* stannite-type CCdTS, +1% uniaxial strain parallel to [100]: vdW-DF-cx mean atomic volume 21.4 A^3/atom
* AuCu2Li (space group No. 119), biaxial ε∥ = +1.6%, (110) plane: r²SCAN mean atomic volume 13.4 A^3/atom
* LaScGeN2O2 (space group No. 156): MS-PBEl mean atomic volume 16.1 A^3/atom
* Ti3VSiC2 (space group Cmcm): r²SCAN mean atomic volume 12.2 A^3/atom
* Cd3SnO (space group Pm-3m): r²SCAN mean atomic volume 20.3 A^3/atom
* Ag2SrO2 (space group No. 164): MACE-MPA-0 (machine-learned potential) mean atomic volume 16.6 A^3/atom
* vanadium ditelluride (space group No. 205): rVV10 mean atomic volume 26.4 A^3/atom; vs observed: VTe2 (C2/m): volume 24.47 Å³/atom (diffraction)
* LaZnGeI (space group No. 166), biaxial ε∥ = +1.2%, (0001) plane: PET-OMat-S+D3(BJ) (machine-learned potential) mean atomic volume 29.0 A^3/atom
* IrPtRh4Ni2Al8 (space group No. 44), -4.5% uniaxial strain parallel to [001]: MACE-MPA-0 (machine-learned potential) mean atomic volume 13.3 A^3/atom
* Ga6AlAsSb6 (space group No. 44): HISS mean atomic volume 27.5 A^3/atom
* Ti4AlGa (space group No. 65): r²SCAN mean atomic volume 16.4 A^3/atom
* AuVS2 (space group No. 166), at 10 gigapascals: r²SCAN mean atomic volume 15.6 A^3/atom; vs observed: AuVS2 (P63/mmc) at ambient pressure: volume 16.49 Å³/atom (diffraction)
* Sn8Ge7Si (space group No. 156), biaxial ε∥ = +1%, (11-20) plane: PBEsol mean atomic volume 28.7 A^3/atom
* CoGaO3 (space group No. 194): MACE-MPA-0 (machine-learned potential) mean atomic volume 10.5 A^3/atom
* hcp Ar (space group P63/mmc), at 2 GPa: PET-MAD-S 1.6+D3(BJ) (machine-learned potential) mean atomic volume 28.8 A^3/atom
* Zr2SnS6 (space group No. 164): r²SCAN+D3(BJ) mean atomic volume 22.7 A^3/atom
* MgZnO2 (space group No. 166): MACE-MPA-0 (machine-learned potential) mean atomic volume 9.9 A^3/atom
* BaAs2O6 (space group No. 15), -1.5% uniaxial strain parallel to [001]: r²SCAN mean atomic volume 14.2 A^3/atom
* Ru3Ni3GeSi5 (space group No. 99): r²SCAN-L mean atomic volume 12.7 A^3/atom
* CrV3 (space group No. 129): MS1 mean atomic volume 12.7 A^3/atom
* Ta5Cr2 (space group R-3m), -1.5% biaxial strain in the (0001) plane: PBEsol mean atomic volume 15.6 A^3/atom
* PbAg2S2 (space group No. 141): PBEsol mean atomic volume 22.6 A^3/atom
* Fe5BiSe4 (space group No. 71): PET-OMat-S (machine-learned potential) (remark: not the ground state) mean atomic volume 18.1 A^3/atom
* K2NiF4-type calcium orthogermanate (space group No. 139): PBEsol mean atomic volume 11.6 A^3/atom; vs observed: Ca2GeO4 (Pnma): volume 14.46 Å³/atom (295 K, diffraction)
* La3ScAl5Ga6 (space group F222): MACE-MPA-0 (machine-learned potential) mean atomic volume 21.0 A^3/atom
* cubic perovskite CaNbO3 (space group Pm-3m): PET-OMat-S (machine-learned potential) mean atomic volume 13.3 A^3/atom
* TaNbO4 (space group No. 31): r²SCAN mean atomic volume 11.8 A^3/atom
* Rh4Zn3Bi (space group No. 139): PBEsol mean atomic volume 14.4 A^3/atom
* C7H11NO4 (space group P21), at 4 GPa: PET-OMAD-S+D3(BJ) (machine-learned potential) mean atomic volume 6.6 A^3/atom; vs observed: C7H11NO4 (P21) at ambient pressure: volume 8.09 Å³/atom (100 K, diffraction)
* BaZrPbO5 (space group C2/c), +1% biaxial strain in the (100) plane: HSE06 mean atomic volume 17.0 A^3/atom
* C2N4O4Te3 (space group No. 15), at 3 gigapascals: rVV10 (remark: doubtful: the cell isn't fully relaxed) mean atomic volume 15.3 A^3/atom
* Ti2TaMoCo12 (space group No. 42): MACE-MPA-0 (machine-learned potential) mean atomic volume 11.9 A^3/atom